Computed values

When Hf₂TiN (Cmmm) is calculated with DFT-PBEsol, the mean atomic volume is 16.0 Å^3/atom.
We ran HSE12s on YSiGe (P2/c) (2/2 superlattice) and found that its density of states within about 0.4 eV of the Fermi energy is 0.310 states/eV per atom.
We ran DFT-HSE06 on ZrNbMo2SiGe (P21) (2 + 2 superlattice) and found that its calculated Eg is 0.00 eV.
We ran DFT-r2SCAN on SrCaGe₂N₂ (P4mm) (1/1 superlattice) and found that its E_form is -0.71 eV/atom.
As measured, BaAg2As2 (I4/mmm) has a volume of 23.02 Å³/atom (295 K, diffraction). We ran DFT-PBEsol on BaAg₂As₂ (I4/mmm) and found that its mean atomic volume is 22.5 Å^3/atom.
We ran DFT-PBEsol on ZrSnS₄ (I-4) and found that its elastic stiffness constant C44 is 9.14 GPa, its Γ-point frequency of the computational cell's topmost phonon branch is 368.1 1/cm, its Poisson's ratio (Hill) is 0.268, its longitudinal sound velocity vl (polycrystalline) is 2.325 km s⁻¹, its transverse acoustic velocity vT in polycrystalline form is 1.309 km s⁻¹ and its Debye temperature from elastic constants is 143.0 K.
We ran RPA@r²SCAN on CdAlPd₂ (Fm-3m) and found that its E_form is -0.66 eV/atom.
When AgGa₂S₃Br (Cm) is calculated with DFT-HSE06, the E_form is -0.73 eV/atom.
When HfTiCo₂B₆ (Amm2) (1/1 superlattice) is calculated with r²SCAN+rVV10, the density of states within about 0.4 eV of the Fermi energy is 0.218 states/eV per atom.
When Sr₂MnZnO₂S₂ (P3m1) is calculated with DFT-r2SCAN, the orientationally averaged effective hole mass (harmonic average) is 0.770 m₀, the maximum spin magnetic moment on a single atom is 4.364 Bohr magnetons and the median ħω of optical transitions is 7.167 eV.
We ran DFT (LDA) on SnPbO₂ (Pma2) (1/1 superlattice) and found that its calculated Eg is 1.44 eV.
In the lab, KCl (Fm-3m) shows an electronic permittivity of 2.2 and a refractive index of 1.474 (at 2700 nm). We ran AM05 on rock-salt KCl (Fm-3m) and found that its average ε∞ is 2.299, its isotropically averaged refractive index n(λ → ∞) is 1.516 and its optical anisotropy Δn (ne − no) is 0.000.
When Sn₆TeSe (Pmmm) (1/1 superlattice) is calculated with SevenNet-0 (machine-learned potential), the mean atomic volume is 29.8 Å^3/atom.
When NbGa (I4₁/amd) is calculated with DFT-r2SCAN, the lattice constant a is 3.652 Å, the c-axis lattice parameter is 19.79 Å, the theoretical density is 8.185 g cm⁻³, the average distance from each atom to its closest neighbor is 2.528 Å and the average nearest-neighbor distance around Ga (CN = 9) is 2.679 Å.
When Ba₂SrMgSe₂S₂ (Pm) (3/3 superlattice) is calculated with DFT-HSE06, the calculated Eg is 2.69 eV.
When Hf₂TaWSi₂ (Pmn2₁) (2/2 superlattice) is calculated with DFT-PBEsol, the mean atomic volume is 16.7 Å^3/atom.